Compound	Space group	System	experimental value	Functional	Remark	Result
AsInSeZn	R3m, No. 160	+1.5% biaxial strain parallel to (0001)	-	HSE06	-	a-axis lattice constant 4.264 Å; c-axis length 20.23 Å; mass per unit volume 5.225 g/cm^3; ⟨dNN⟩ 2.521 Å; shortest As–neighbor distance in the first coordination shell 2.447 Å; distance from As to its farthest first-shell neighbor 2.605 Å
Ni7Sn3	C2/m, No. 12	-	-	PBEsol	-	a-axis lattice constant 13.61 Å; b 3.763 Å; c-axis length 5.245 Å; mass per unit volume 9.764 g/cm^3; ⟨dNN⟩ 2.557 Å; lattice parameter β (conventional cell) 103.9 degrees
BaLiPt	P4/nmm, No. 129	-	-	PBEsol	doubtful	a-axis lattice constant 4.338 Å
Mg6STeSe4	C2/m	-	-	r2SCAN	-	a-axis lattice constant 6.749 Å; b 11.69 Å; c-axis length 6.731 Å; mass per unit volume 4.116 g/cm^3; ⟨dNN⟩ 2.670 Å; lattice parameter β (conventional cell) 109.3 degrees
Al3BGaP5	Cm, No. 8	-2% uniaxial deformation along [001]	-	HSE06	-	a-axis lattice constant 19.57 Å; b 3.729 Å; c-axis length 5.202 Å; mass per unit volume 2.870 g/cm^3; ⟨dNN⟩ 2.206 Å; shortest B–neighbor distance in the first coordination shell 1.979 Å
cubic perovskite F3NiTl	Pm-3m, No. 221	-	a = 4.11 Å (cubic perovskite, metastable high-pressure phase)	HSE06	-	a-axis lattice constant 4.117 Å; mass per unit volume 7.615 g/cm^3; ⟨dNN⟩ 2.229 Å
Ca2O4Sn	Pbam, No. 55	-1.5% biaxial strain parallel to (001)	Ca2O4Sn (orthorhombic Pb2PtO4-type, Pbam): a = 5.75, b = 9.699, c = 3.266 Å (powder XRD, on the paper's own axes)	HSE06	-	a-axis lattice constant 5.660 Å; b 9.610 Å; c-axis length 3.296 Å; mass per unit volume 4.870 g/cm^3; ⟨dNN⟩ 2.138 Å; shortest Ca–neighbor distance in the first coordination shell 2.327 Å
BaO3Si	R-3m, No. 166	+0.75% biaxial strain parallel to (0001)	unstrained BaO3Si (P212121): density = 4.4 g/cm³ (given as specific gravity)	HSE06	-	a-axis lattice constant 5.576 Å; c-axis length 19.90 Å; mass per unit volume 5.951 g/cm^3; ⟨dNN⟩ 2.009 Å; shortest O–neighbor distance in the first coordination shell 1.786 Å; distance from O to its farthest first-shell neighbor 1.864 Å
Cl	Cmce, No. 64	external pressure of 1.5 GPa	Cl (Cmce): a = 6.24, b = 4.48, c = 8.26 Å (113 K, diffraction, on the paper's own axes); Cl2 (solid, Cmce) at ambient pressure: density = 2.03 g/cm³ (solid state)	HSE06+D3	-	a-axis lattice constant 6.209 Å; b 4.142 Å; c-axis length 8.097 Å; mass per unit volume 2.262 g/cm^3; ⟨dNN⟩ 1.970 Å; shortest Cl–neighbor distance in the first coordination shell 1.970 Å
Cd2K2SrTe4	C2/m, No. 12	-	-	HSE06	-	a-axis lattice constant 17.61 Å; b 4.634 Å; c-axis length 8.743 Å; mass per unit volume 4.470 g/cm^3; ⟨dNN⟩ 3.062 Å; lattice parameter β (conventional cell) 110.2 degrees
CoPt5Zn4	P4/mmm, No. 123	-0.5% biaxial strain parallel to (001)	-	r2SCAN	-	a-axis lattice constant 2.805 Å; c-axis length 17.73 Å; mass per unit volume 15.42 g/cm^3; ⟨dNN⟩ 2.656 Å; shortest Pt–neighbor distance in the first coordination shell 2.638 Å; distance from Pt to its farthest first-shell neighbor 2.805 Å
Fe2N3NaSr2	C2/c, No. 15	-1.5% uniaxial deformation along [100]	-	r2SCAN	-	a-axis lattice constant 6.406 Å; b 11.46 Å; c-axis length 7.088 Å; mass per unit volume 4.493 g/cm^3; ⟨dNN⟩ 2.111 Å; shortest Fe–neighbor distance in the first coordination shell 1.863 Å
Ge3Se3SnTe	Pm, No. 6	-	-	r2SCAN+rVV10	-	a-axis lattice constant 4.727 Å; b 3.949 Å; c-axis length 11.12 Å; mass per unit volume 5.610 g/cm^3; ⟨dNN⟩ 2.620 Å; lattice parameter β (conventional cell) 90.53 degrees
GaSTeTl	P3m1, No. 156	-	-	r2SCAN+D3(BJ)	-	a-axis lattice constant 4.001 Å; c-axis length 16.66 Å; mass per unit volume 6.236 g/cm^3; ⟨dNN⟩ 2.603 Å; shortest Tl–neighbor distance in the first coordination shell 2.602 Å; distance from Tl to its farthest first-shell neighbor 2.841 Å
IrNi5	C2/m, No. 12	-1.6% uniaxial deformation along [001]	-	PBEsol	-	a-axis lattice constant 7.913 Å; b 3.569 Å; c-axis length 4.926 Å; mass per unit volume 12.23 g/cm^3; ⟨dNN⟩ 2.444 Å; shortest Ir–neighbor distance in the first coordination shell 2.463 Å
In5GaP6	P3m1	+2% biaxial strain in the (0001) plane	-	r2SCAN	-	a-axis lattice constant 4.194 Å; c-axis length 20.14 Å; mass per unit volume 4.492 g/cm^3; ⟨dNN⟩ 2.529 Å; shortest P–neighbor distance in the first coordination shell 2.378 Å; distance from P to its farthest first-shell neighbor 2.574 Å
Pt2Cu3Au3	P2/m	-	-	r2SCAN	-	a-axis lattice constant 4.686 Å; b 2.784 Å; c-axis length 9.244 Å; mass per unit volume 16.26 g/cm^3; ⟨dNN⟩ 2.668 Å; lattice parameter β (conventional cell) 97.10 degrees
Ir5Sc4Y	P4/mmm, No. 123	+0.8% biaxial strain parallel to (001)	-	r2SCAN	doubtful: the k-mesh, or the interpolation on it, may be too coarse	a-axis lattice constant 3.204 Å; c-axis length 16.99 Å; shortest Y–neighbor distance in the first coordination shell 2.976 Å; distance from Y to its farthest first-shell neighbor 3.524 Å; out-of-plane strain ε⊥ for the (001) orientation -0.498 %
AgCu3V6	Amm2, No. 38	+2% biaxial strain parallel to (100)	-	r2SCAN	-	a-axis lattice constant 4.231 Å; b 4.387 Å; c-axis length 14.51 Å; mass per unit volume 7.450 g/cm^3; ⟨dNN⟩ 2.539 Å; shortest Ag–neighbor distance in the first coordination shell 2.561 Å
Pb3SeSI2	Cm	-	-	HSE06	-	a-axis lattice constant 14.29 Å; b 4.350 Å; c-axis length 8.447 Å; mass per unit volume 6.326 g/cm^3; ⟨dNN⟩ 2.949 Å; lattice parameter β (conventional cell) 99.53 degrees
Pb2Rh3S2	R-3m, No. 166	+1.6% biaxial strain parallel to (0001)	unstrained Pb2Rh3S2 (rhodplumsite, R-3m): density = 9.74 g/cm³; unstrained Pb2Rh3S2 (rhombohedral, R-3m): a = 5.704 Å	r2SCAN	-	a-axis lattice constant 5.841 Å; c-axis length 13.76 Å; mass per unit volume 9.649 g/cm^3; ⟨dNN⟩ 2.477 Å; shortest Rh–neighbor distance in the first coordination shell 2.315 Å; distance from Rh to its farthest first-shell neighbor 2.315 Å
Ag3Al5	Cm, No. 8	+2% biaxial strain parallel to (001)	-	r2SCAN	-	a-axis lattice constant 18.26 Å; b 2.981 Å; c-axis length 4.917 Å; mass per unit volume 5.712 g/cm^3; ⟨dNN⟩ 2.766 Å; shortest Ag–neighbor distance in the first coordination shell 2.726 Å
In12C2P3N	P1	-	-	r2SCAN	-	a-axis lattice constant 6.351 Å; b 7.441 Å; c-axis length 8.241 Å; mass per unit volume 6.766 g/cm^3; ⟨dNN⟩ 2.458 Å; shortest N–neighbor distance in the first coordination shell 2.359 Å
wolframite-type MoNiO4	-	external pressure of 20 GPa	-	HSE06	-	a-axis lattice constant 4.435 Å; b 5.506 Å; c-axis length 4.728 Å; mass per unit volume 6.290 g/cm^3; ⟨dNN⟩ 1.822 Å; shortest Mo–neighbor distance in the first coordination shell 1.756 Å